How well do first-principles methods describe C10H9NO3 (P-1)?

Volume: calculated: r²SCAN+rVV10 8.84 Å³/atom | expt.: 9.69 Å³/atom (293 K, diffraction); 9.70 Å³/atom (150 K, diffraction)